Calculated properties

isotropic Eliashberg theory in r²SCAN predicts that Nb2AlC MAX phase [No. 194] has a r2SCAN-based critical temperature within the isotropic Migdal–Eliashberg formalism of 0.1 K. In experiments on Nb2AlC (P63/mmc), the superconducting temperature is 0.44 K (roughly). isotropic Eliashberg theory in r²SCAN predicts that the W-Ru compound WRu3 [No. 194] has a r2SCAN-based critical temperature within the isotropic Migdal–Eliashberg formalism of 9.2 K.